{"compound": "otavite (cadmium carbonate)", "space_group": "R-3c, #167", "method": "MACE-MPA-0 (machine-learned potential)", "volume [A^3/atom]": 12, "experimental value": "volume 11.39 Å³/atom (diffraction)"}
{"compound": "(1 0 0) ZrTiSi2 surface", "space_group": "Pmn21, #31", "system": "3.7 Å thick", "method": "DFT-PBE", "mean NN distance [angstrom]": 2.523, "film thickness measured between the outermost atomic centers [angstrom]": 2.112, "minimum distance between any two atoms [angstrom]": 2.410}
{"compound": "Ta3Ge2Si4", "space_group": "C2, #5", "system": "neutral Ge_Ta (10-fold site), 27-atom supercell, elemental reference states", "method": "MACE-MPA-0 (machine-learned potential)", "formation energy E_f [eV]": 3.7}
{"compound": "AlCu", "space_group": "P-6m2, #187", "method": "DFT (LDA)", "remark": "doubtful: it includes the strain energy of another functional's geometry", "enthalpy of formation [eV/atom]": -0.1, "experimental value": "AlCu (C2/m): formation enthalpy -9.8 kcal/mol (298 K)"}
{"compound": "boron nitride", "space_group": "Fmm2, #42", "system": "two-dimensional crystal, 4L", "method": "non-SCC DFTB+LJ (tight binding)", "computed direct gap Eg,dir [eV]": 3.784, "experimental value": "BN (hexagonal layered, P63/mmc): smallest direct gap 6.36 eV (film, 300 K, photocurrent excitation spectroscopy)"}
{"compound": "Sc3AlN4", "space_group": "R-3m, #166", "system": "Hg_Al, on 1 of 4 sublattice sites", "method": "AM05", "remark": "doubtful: a missing or small moment may come from starting with too little spin, or none", "cell spin magnetic moment [μB]": 0.000, "maximum local spin moment [μB]": 0.000}
{"compound": "SrB6", "space_group": "Pm-3m", "system": "(311) surface, 3.8 Å film", "method": "DFT-PBEsol", "E_vac − EF [eV]": 3.8, "experimental value": "SrB6 (Pm-3m): work function 2.67 eV (thermionic emission)"}
{"compound": "Ga3As2Sb", "space_group": "P3m1, #156", "system": "C_As (site 2 of 2), x_C = 25%", "method": "DFT-PBEsol", "computed HOMO-LUMO energy gap ΔEHL [eV]": 0.000}
{"compound": "(3 1 1) antifluorite sodium telluride surface", "system": "8.7 Å thick", "method": "HSE06@PBE", "computed direct gap Eg,dir [eV]": 2.074}
{"compound": "Au6AsPS6", "space_group": "R3", "method": "DFT-PBEsol", "remark": "doubtful", "effective mass of electrons [m0]": 0.31}
{"compound": "rock-salt ZnO", "space_group": "Fm-3m", "system": "(110) surface, 15.1 Å film", "method": "rev-vdW-DF2", "remark": "doubtful: it includes the strain energy of another functional's geometry", "specific surface energy [J m⁻²]": 1.7}
{"compound": "AlSc4N5", "space_group": "I4/m", "system": "(100) surface, 13.9 Å film", "method": "DFT-PBEsol", "mean NN distance [angstrom]": 2.095, "film thickness measured between the outermost atomic centers [angstrom]": 13.28, "minimum distance between any two atoms [angstrom]": 1.952}
{"compound": "Zn3CdO4", "space_group": "P-43m", "method": "revPBE", "enthalpy of formation [eV/atom]": -1.2}
{"compound": "Fe6CoNiB8", "space_group": "Pm, #6", "method": "MACE-MPA-0 (machine-learned potential)", "bulk elastic modulus [GPa]": 250}
{"compound": "ZnGaPS", "space_group": "R3m, #160", "system": "N_S, on 1 of 7 sublattice sites", "method": "DFT-r2SCAN", "substitutional energy [eV]": 2.7}
{"compound": "GeSn3O8", "space_group": "P2/m, #10", "system": "neutral V_Sn (site 1 of 2), 48-site supercell", "method": "DFT-r2SCAN", "cell spin magnetic moment [μB]": 4, "maximum local spin moment [μB]": 0.726}
{"compound": "6R-TaS2", "space_group": "R3m", "system": "sheet, 4 layers", "method": "PBE+D3(BJ)", "cleavage energy [J m⁻²]": 0.7}
{"compound": "WMo3Se4Te4", "space_group": "P3m1", "system": "Bi substituting for Te (site 2 of 4), 1 in 12", "method": "DFT (LDA)", "remark": "doubtful", "cell spin magnetic moment [μB]": 0.001, "maximum local spin moment [μB]": 0.000}
{"compound": "(1 1 0) lithium antimonide surface", "space_group": "Fm-3m, #225", "system": "4.6 Å thick", "method": "optB88-vdW", "electron affinity (EA) [eV]": 3.1, "experimental value": "Li3Sb (hexagonal, P63/mmc): electron affinity 2.9 eV (n-type)"}
{"compound": "dinickel germanide", "space_group": "P63/mmc, #194", "method": "PET-OMat-S (machine-learned potential)", "enthalpy of formation [eV/atom]": -0.3, "experimental value": "Ni2Ge (Pnma): formation enthalpy -110.1 kJ/mol"}
{"compound": "(11-20) Hg4CdSeTe4 surface", "space_group": "R3m, #160", "system": "4.6 Å thick", "method": "DFT-PBEsol", "specific surface energy [J m⁻²]": 0.2}
{"compound": "O1-cobalt dioxide", "method": "DFT (LDA)", "near-Fermi-level density of states (DOS, window half-width ≈ 0.2 eV) [states/eV per atom]": 0.882, "average Fermi velocity [10⁵ m/s]": 1.617, "spin polarization near EF [%]": -43.36, "maximum local spin moment [μB]": 0.522}
{"compound": "AgSbBr4", "space_group": "P2/m, #10", "method": "DFT (LDA)", "effective mass of electrons [m0]": 0.63}
{"compound": "monoclinic gallium oxide", "system": "Sn_Ga (4-fold site), x_Sn = 8.33%", "method": "DFT-r2SCAN", "computed maximum gap around the Fermi energy [eV]": 2.215, "computed HOMO-LUMO energy gap ΔEHL [eV]": 0.000, "experimental value": "undoped Ga2O3 (C2/m): band gap 4.9 eV (bulk)"}